Computed values

the RPA on the rivals' mixture (on r²SCAN's orbitals) run on β-Zr2N2S finished: energy relative to the competing phase assemblage in the random-phase approximation = -175 meV/atom
r²SCAN run on Sc2C [P-3m1], (01-13) surface finished: E_vac − E_F = 3.13 eV
PBEsol+DMFT at 600 K with J = 1.15 eV and a fixed double counting run on hexagonal dicobalt germanide [P63/mmc], j: 1.15, double counting: fixed, bands: pbesol, kelvin: 600 finished: magnetic-ion contribution to the states at the poorer edge of the DMFT gap (0 if there is no gap or a wide band sets it) = 0.00 %
r²SCAN run on Ir3Ni4 [I4/mmm] (remark: the magnetic order is undecided) finished: maximum atomic magnetic moment μ_max = 0.87 μB, μ_0M = 0.00 T, absolute DOS spin polarization at E_F = 0.00 %, lowest energy among non-FM spin configurations, referenced to FM = -4 meV per magnetic atom
r²SCAN run on Ni12Fe3Li [Im-3m] finished: maximum atomic magnetic moment μ_max = 3.13 μB, μ_0M = 1.16 T, absolute DOS spin polarization at E_F = 36 %, lowest energy among non-FM spin configurations, referenced to FM = 78 meV per magnetic atom
HSE06 run on SnIn2Se [I-42d] finished: magnetic moment per atom = 0.00 μ_B/atom
HSE06 run on Bi2AgYS5 [C2/m] finished: computed band gap = 1.33 eV
HSEsol run on Zn2SrN2 [P-3m1] finished: computed band gap = 1.76 eV [measured: band gap 1.6 eV (powder)]
r²SCAN run on SrCeH5 [Cc] finished: atomic volume = 12.7 Å3/atom
r²SCAN+rVV10 run on Sr2MgP2 [Cmc21], (150) surface finished: γ_surf = 0.94 J/m^2
r²SCAN run on Co4MnTh(10-10) surface [P-6m2] finished: γ_surf = 1.83 J/m^2
r²SCAN run on TaFe2 [P63/mmc] finished: bulk modulus B = 194 GPa
AFQMC on cohesion (with the RPA's size correction) run on LiAlSe2 (lithium aluminum selenide) [Pna21] finished: AFQMC cohesive energy = 3.92 eV atom⁻¹, ratio of the correlation contribution to the total cohesive energy = 32 %
r²SCAN+U run on orthorhombic yttrium orthoferrite [Pnma] finished: maximum atomic magnetic moment μ_max = 3.94 μB, μ_0M = 0.00 T, lowest energy among non-FM spin configurations, referenced to FM = -206 meV per magnetic atom [measured: saturation magnetisation 0.0105 T (orthoferrite, weak net moment)]
r²SCAN+rVV10 run on ScSeS(001) surface [Pnma] finished: γ_surf = 0.55 J/m^2
r²SCAN run on antiperovskite AuCa3N finished: crystallographic density D_x = 4.96 g/cm³, E_hull (compound itself excluded from the hull) = 34 meV/atom, cohesive energy of the solid = 3.74 eV atom⁻¹, total DOS at the Fermi energy = 0.49 per eV per atom
HSE06 run on In3AlN4 [Cm] finished: computed band gap = 1.41 eV
a photovoltaic cell's simulation (drift-diffusion, with G0W0's gap and AMSET on r²SCAN's bands) run on AlYSe3 [Pm], light: 520, lifetime: 1, gap: G0W0, bands: semilocal finished: optical-to-electrical conversion efficiency under 520 nm laser irradiation = 0.00 %
spin-polarised G₀W₀@r²SCAN run on WMnLi2O6 [R3], start: r²SCAN finished: lowest empty d level relative to the conduction band minimum (G0W0 on top of r²SCAN) = 0.00 eV
r²SCAN run on Al3Ni2Sc3 [P-62m] finished: formation enthalpy = -0.52 eV atom⁻¹
r²SCAN run on AlCuDy [P-62m] (remark: 4f moments left out) finished: magnetic moment per atom = 0.00 μ_B/atom [measured: saturation moment per atom 2.89 μB (Fe2P type, printed per rare-earth atom)]
r²SCAN run on GaNi2As [P21/c] finished: formation enthalpy = -0.33 eV atom⁻¹
r²SCAN with spin-orbit coupling run on FeCuLa2O6 [R-3], spins: c finished: r2SCAN+SOC band gap = 0.14 eV
r²SCAN run on Al2Li2SiO6 [C222] finished: crystallographic density D_x = 2.32 g/cm³, E_hull (compound itself excluded from the hull) = 44 meV/atom, cohesive energy of the solid = 5.89 eV atom⁻¹